With r2SCAN+U, we obtain for Sr3Fe2MoO9 (#165) a maximum on-site magnetic moment of 3.86 Bohr magnetons, a magnetic polarization J of 0.00 T and an energetic preference for ferromagnetism over the lowest-lying alternative ordering of -227 meV per magnetic atom. Calculations on Li3Pd4Sb (#139) with r²SCAN yield a net spin moment of 0.00 μB per atom. With r2SCAN+rVV10, we obtain for Co2SbTe2 (P63/mmc) a theoretical density of 8.13 g/cm3, an energy above the convex hull of competing phases of 69 meV atom⁻¹, an E_coh of 3.67 eV per atom and a N(EF) of 0.50 per eV per atom. Calculations on AgAlSeS (Cc) with HSE yield a calculated band gap of 2.72 eV. Calculations on sigma-Ni2P2O7 (P21/c) with Boltzmann equation in r2SCAN+U yield an off-diagonal share of the phonon thermal conductivity at 300 K (Hubbard-corrected r2SCAN) of 12.92 % and a mode-averaged phonon linewidth normalized by frequency at 300 K in r2SCAN with a Hubbard U correction of 3.2 %. Calculations on Ca4RuO6 (#167) (temperature: 300, mass of: Ca, mass: 137.3) with Boltzmann equation in r2SCAN, with Ca's mass set to 137.3 (remark: without scattering by spins) yield a Tr(κph)/3 at T = 300 K from the phonon Boltzmann equation at the r2SCAN level, with one atomic species assigned a different mass of 3.80 W/mK, a maximum directional κL at 300 K from the r2SCAN phonon Boltzmann transport equation with one element's mass modified of 4.78 W/mK, a lattice thermal conductivity along the least conductive direction at 300 K (BTE, r2SCAN, one element's atomic mass modified) of 3.31 W/mK, a ratio of κph along the most conductive direction to that along the least conductive at 300 K with one element assigned a different mass (Boltzmann transport, r²SCAN meta-GGA) of 1.44, a κ_lat (avg., isotopically pure, 300 K, r2SCAN-BTE, mass of one element modified) of 3.84 W/mK and an a-axis lattice thermal conductivity κ_lat at 300 K with mass substitution on one element (r2SCAN, phonon BTE) of 3.31 W/mK. With r2SCAN, from the elastic constants, we obtain for Mg2GaAsN4 (Pmn21) a polycrystalline P-wave velocity VP of 7.79 km s⁻¹, a polycrystalline transverse sound velocity of 4.35 km s⁻¹ and an elastic Debye temperature of 631 K. With r²SCAN, we obtain for ZrZn (Pm-3m) a net spin moment of 0.00 μB per atom. With r2SCAN+rVV10, calibrated, we obtain for chalcopyrite-type ZnSnP2 (element: Sn) a δIS(¹¹⁹Sn) of 1.62 mm/s. Calculations on YAlSe3 (#63) with r2SCAN+rVV10 yield a formation energy per atom of -1.54 eV per atom. Calculations on La8Ge5Te (#82) with r²SCAN yield a formation energy per atom of -1.07 eV per atom. Calculations on V2F7 (#74) with r²SCAN yield a formation energy per atom of -3.18 eV per atom. With HSE06+D3, we obtain for Sr5Ti2N6 (#15) a net spin moment of 0.00 μB per atom. With GGA-PBEsol, we obtain for Pt5HgP (#123) (wavelength: 633, thickness: 10) a minimum plasma energy over polarizations of 4.14 eV, a median-to-maximum ratio of the plasma frequencies along the three principal axes of 1, a reflectance (633 nm) of 63 %, a plasmonic quality factor −ε1/ε2 at 633 nm of 0.18, a CIELAB lightness of 84 and a CIELAB red–green component of -3. With r2SCAN+rVV10, we obtain for AgSbS16F6 (#15) a V/N of 21.2 Å3/atom. Experimentally, it has a volume of 21.92 Å³/atom (diffraction). Calculations on Rb3Ag3P2 (#166) with PBEsol, with the gap widened to HSE06's yield an ε∞ (scissor-corrected to the HSE06 gap) of 6.4 and a static relative permittivity εr with the bandgap opened to match HSE06 of 11.8. Calculations on SrIr2Si2 (#139) with r²SCAN yield a formation energy per atom of -0.96 eV per atom. Calculations on CaBiTaO5 (#4) with r2SCANh yield a calculated minimum direct energy gap of 4.48 eV, a calculated Eg (with SOC) of 3.92 eV, a theoretical density of 7.63 g/cm3 and an energy above the convex hull of competing phases of 33 meV atom⁻¹. Calculations on Cu2GaAlSeS3 (#1) with perturbation theory (r2SCAN) yield an ε∞ (AMSET input) of 7.0. With r2SCAN, quasi-harmonic to first order, we obtain for WGeAs (#12) a direction-averaged linear expansion coefficient αL(300 K) computed with the r2SCAN functional of 6.5 ppm/°C, a mean αL (r²SCAN, 300–1000 K) of 6.9 ppm/°C, a r2SCAN-calculated mean Grüneisen constant at 300 K of 1.36 and a thermal pressure coefficient αK_T at 300 K calculated with r²SCAN of 3.12 MPa/K. Calculations on Sr4Cu3Si (P-6m2) with r2SCAN, from the optical spectrum yield a ħω_p (Drude) of 3.13 eV. With r2SCAN+rVV10, we obtain for the Ba3TaAs3O(001) surface (#62) an ionization potential of 3.41 eV. Calculations on β-AgVO3 (Cm) with HSE (remark: without LO-TO splitting) yield an ω_max(Γ) of 1004 1/cm. As measured, it has a highest zone-centre phonon of 947 cm⁻¹ (powder, 295 K, Raman spectroscopy). Calculations on the (01-12) surface of Mn4Co5Ga (R-3m) with r²SCAN yield a surface energy σ of 2.34 J/m2. With r²SCAN, we obtain for TiGeSi (#63) a theoretical density of 5.42 g/cm3, an E_coh of 4.86 eV per atom and a N(EF) of 0.278 per eV per atom. With phonons alone in r2SCAN, at 300 K, we obtain for CrB-type ScSi a conduction-electron mean free path at 300 K calculated with r2SCAN plus any correction for spin-orbit interaction of 9.3 nm and a ρph(300 K) from r2SCAN with any SOC correction of 17.71 micro-ohm cm. Calculations on CaLaCrTiO6 (#7) with r2SCAN+U, with HSE06's ε∞ yield a highest zone-centre vibrational frequency including the LO shift of 766 1/cm and a dielectric factor 1/ε∞ − 1/ε0 in the Fröhlich coupling of 0.1661. Calculations on the (001) surface of K3In4Bi4 (I4/mmm) with LDA yield a surface energy σ of 0.15 J/m2. Calculations on BaGdCl5 (#15) with r2SCAN+rVV10 (remark: the magnetic order is undecided) yield a net spin moment of 1.00 μB per atom. With r2SCAN with independent particles and HSE06's gap, at long wavelengths, we obtain for ZnAl2O4 spinel (#227) (gap: HSE06, wavelength: 589, thickness: 500) a zero-frequency IPA refractive index n(0) of 1.733 and a zero-frequency birefringence at the independent-particle level of 0.000. Experiment gives ZnAl2O4 (Fd-3m) a refractive index of 1.805 (at 589 nm). Calculations on PdAu4In2 (Cmmm) with phonons alone in r2SCAN, at 300 K yield an electronic mean free path ℓ at T = 300 K calculated with r²SCAN of 9.1 nm. Calculations on MgZn3Te4 (#121) (temperature: 300, mass of: Mg, mass: 65.4) with Boltzmann equation in r2SCAN+rVV10, with Mg's mass set to 65.4 yield a Tr(κph)/3 at T = 300 K from the phonon Boltzmann equation at the r2SCAN level, with one atomic species assigned a different mass of 12.27 W/mK, a maximum directional κL at 300 K from the r2SCAN phonon Boltzmann transport equation with one element's mass modified of 12.44 W/mK, a lattice thermal conductivity along the least conductive direction at 300 K (BTE, r2SCAN, one element's atomic mass modified) of 11.94 W/mK, a ratio of κph along the most conductive direction to that along the least conductive at 300 K with one element assigned a different mass (Boltzmann transport, r²SCAN meta-GGA) of 1.04, a κ_lat (avg., isotopically pure, 300 K, r2SCAN-BTE, mass of one element modified) of 12.63 W/mK and a r²SCAN BTE mode-averaged phonon linewidth normalized by frequency at 300 K with mass substitution on one element of 1.08 %.